Calculations on thallium hexafluoroantimonate (R-3, no. 148) with TM yield an average electron effective mass of 1.06 m0.
Calculations on GaAl5P4As2 (Cm, no. 8) (+1% (001) biaxial strain) with PBEsol yield a direction-averaged hole mass mh (harmonic mean) of 0.336 m0, an elastic strain energy of 1.846 meV/atom and an average in-plane stress (tensile positive) of 1.407 GPa.
Calculations on ordered Cd0.25Hg0.5Zn0.25Te (I-4, no. 82) with HSE06 yield a theoretical band gap Eg of 0.8 eV.
Calculations on Ba3ZrTi2O9 (Amm2, no. 38) (under biaxial strain of +1% in the (001) plane, other dimensions fixed) with rigid-ion Morse (force field) (remark: doubtful) yield an elastic strain energy of 3.252 meV/atom and an average in-plane stress (tensile positive) of 3.806 GPa.
With PBEsol, we obtain for Mn3Pd11 (C2/m, no. 12) a net magnetic moment μ of 1.0 μB per atom.
With MS2, we obtain for ordered Ga0.75Al0.25P0.5As0.5 (Fmm2, no. 42) (+1.5% (100) biaxial strain) a volume per atom of 22 Å3/atom.
With HSE12s, we obtain for Sc4PdAu2Ga (R-3m, no. 166) a theoretical band gap Eg of 0.0 eV.
With DSH, we obtain for C2H8N4O3 (P21/c, no. 14) a theoretical lowest direct bandgap of 9.470 eV.
Calculations on C20H10N2 (P-1, no. 2) (3 GPa) with PET-OMAD-S+D3(BJ) (machine-learned potential) yield a volume per atom of 8 Å3/atom. In experiments on C20H10N2 (P-1) at ambient pressure, the volume is 10.24 Å³/atom (100 K, diffraction).
Calculations on MgTaBi (P4/nmm, no. 129) (using the MgHfBi cell parameters) with PET-OMat-S (machine-learned potential) yield an elastic stiffness coefficient c44 of 17.09 GPa, a Hill-averaged Poisson ratio of 0.320, a longitudinal sound velocity vl (polycrystalline) of 2.834 km/s, a polycrystalline transverse sound velocity of 1.459 km/s and a Debye temperature from elastic constants of 167.4 K.
With PBEsol, we obtain for Sc2SbBi (R-3m) a K0 of 68 GPa.
With PET-OMat-S (machine-learned potential), we obtain for AgCd2AlSe4 (Cm, no. 8) (uniaxial [100] strain of +3%, laterally clamped) an elastic strain energy of 5.155 meV/atom and an applied uniaxial stress (σ > 0 for tension) of 1.956 GPa.
Calculations on CH8N4O4Te (P-1) with r²SCAN+D3(BJ) yield an average electron effective mass of 1.00 m0.
With r2SCAN, we obtain for K2CuC2O6 (Fdd2, no. 43) (6 GPa) a largest O–ligand distance in the first coordination shell of 1.307 Å and a dilatation ΔV/V of -13.14 %.
Calculations on TlVS2O8 (C2/m, no. 12) with r2SCAN yield a highest spin magnetic moment among all atomic sites of 1.860 μ_B.
With SevenNet-l3i5 (machine-learned potential), we obtain for ordered Cs2Na0.5Li0.5BP2 (Cm, no. 8) (remark: without LO-TO splitting) a highest Γ-point phonon frequency of 1093 1/cm.